| crystal | symmetry | system | functional | remark | result | observed |
|---|---|---|---|---|---|---|
| (100)-oriented ordered Cd0.8Hg0.2O surface | C2/m | 9.6 Å slab | HSE06 | doubtful | E_vac − E_CBM 4.91 eV | - |
| (11-20)-oriented HfCu2 surface | P6/mmm | 8.4 Å slab | HSE06 | doubtful | electronic density of states near the Fermi level (within about 0.2 eV) 0.542 states/eV per atom | - |
| TiSi2O6 | Cc | - | PBEsol | - | formation energy -2.92 eV/atom | - |
| ordered ZnTe0.75Se0.25 | R-3m | - | PET-MAD-S 1.6+D3(BJ) (machine-learned potential) | - | elastic tensor component C44 9.36 GPa; largest normal-mode wavenumber at the simulation cell's Brillouin-zone center 210.0 cm^-1; ZnTe–ZnSe mixing energy (R-3m endmembers as reference) 7.786 meV atom⁻¹; Poisson's ratio (Hill) 0.254 | - |
| (010)-oriented NaHClBr surface | Cm | 6.6 Å slab | PBEsol+D3(BJ) | - | VBM depth below vacuum 6.33 eV | - |
| (110)-oriented Co4PdAl5 surface | P4/mmm | 6.0 Å slab | HISS | - | calculated band-gap energy 0.00 eV | - |
| Sc3In3Sb2Te4 | P-1 | - | r²SCAN | doubtful: the cell and its end members may not have kept one structure | Sc3SbTe2–In3SbTe2 mixing energy (C2/c endmembers as reference) -10.72 meV atom⁻¹ | - |
| Y4ScSe4 | I4/m | - | PBEsol | - | lowest optical phonon frequency at Γ (imaginary shown as negative) 65.49 cm^-1 | - |
| (010)-oriented orthorhombic silver indium diselenide surface | - | 12.8 Å slab | optB86b-vdW | - | VBM depth below vacuum 5.63 eV | - |
| (11-20)-oriented CaYPt4In2 surface | P-6m2 | 11.3 Å slab | HSE12 | - | vacuum work function 3.87 eV | - |
| TaW4Mo4 | - | (100) slab, ~10 Å thick, indexed on the ordered crystal's axes, outermost Mo replaced by Ti | PBEsol | - | calculated band-gap energy 0.00 eV | - |
| CoPd | P3m1 | Li-on-Pd substitution (site 3 of 6), with 16.7% lithium | vdW-DF-cx | - | electronic density of states near the Fermi level (within about 0.4 eV) 0.968 states/eV per atom; spin polarisation in the vicinity of the Fermi level -51.79 %; net magnetic moment of the simulation cell (spin only) 11.39 μ_B; largest local magnetic moment (spin contribution) 1.777 μ_B | - |
| ordered InSn0.5Ge0.5Te2 | P2/m | neutral antisite Sn on the Ge sublattice, 32-atom supercell, referenced to the pure elements | PBEsol | - | E_f -0.39 eV | - |
| NiAu2Zn | P4/mmm | neutral Au vacancy, 32-atom cell | r²SCAN | - | average outward movement of the atoms coordinating the defect site -0.078 Å; maximum host-atom displacement Δr_max 0.192 Å | - |
| Ba3Zr2PbO9 | P-3m1 | Ta-on-Zr substitution, 1 out of 6 | PBEsol | doubtful | net magnetic moment of the simulation cell (spin only) 0.395 μ_B; largest local magnetic moment (spin contribution) 0.027 μ_B | - |
| Zr5Sn4 | P63/mcm | - | r²SCAN | - | electronic density of states near the Fermi level (within about 0.4 eV) 0.553 states/eV per atom | - |
| BeHg4S5 | I-4 | - | HSE06 | - | volumetric mass density 6.997 g/cm³; average nearest-neighbour interatomic distance 2.341 Å; length of lattice vector a 8.981 Å; lattice parameter c 5.717 Å; average distance d_avg from Hg to the 4 nearest atoms 2.564 Å | - |
| (010)-oriented PdGaF6 surface | P-1 | 3.7 Å slab | PBEsol | - | γ_surf 0.40 J/m² | - |
| SnPtO4 | P2/m | neutral vacancy on the O sublattice (next to 2 Pt and 1 Sn), 24-atom supercell, referenced to the pure elements | HSE06 | doubtful: it includes the strain energy of another functional's geometry | E_f 3.11 eV | - |
| Au2Cu2Sn3Bi | P3m1 | (11-20) surface, 6.4 Å film | HSE06 | - | calculated band-gap energy 0.00 eV | - |
| HgZn2SSe2 | Pm | Ga substituting for Zn (site 2 of 4), 1 in 8 | HSE06 | doubtful: it includes the strain energy of another functional's geometry | energy of substitution 1.40 eV | - |
| pyrite-type ZnSe2 | Pa-3 | - | LDA | - | cell volume per atom 19.9 Å3/atom | - |
| Ba2Nb5O9 | P4/mmm | Cd-on-Nb substitution (5-fold site), 1 out of 10 | r²SCAN | - | length of lattice vector a 4.214 Å; lattice parameter c 12.23 Å; mean dopant–neighbour distance over the 5 closest atoms 2.238 Å; volumetric strain based on volume per atom 1.540 % | - |
| M-yttrium orthoniobate | - | Sr-on-Nb substitution, 1 out of 4 | DD-RSH-CAM | doubtful | calculated max. energy gap near EF 1.832 eV | undoped YNbO4 (monoclinic fergusonite, C2/c): band gap 4.56 eV (powder, 300 K, diffuse reflectance) |